Simulation summary

- NaInO2 in R-3m: SCAN a-axis lattice constant 3.233 angstrom, unit-cell parameter c 16.208 angstrom; vs measured: a = 3.235, c = 16.35 Å (CsCl2I type)
- KBiSe2 in R-3m: hybrid DFT (HSE06) a-axis lattice constant 4.274 angstrom, unit-cell parameter c 23.123 angstrom; vs measured: a = 4.264, c = 23.029 Å (298 K, synchrotron powder diffraction)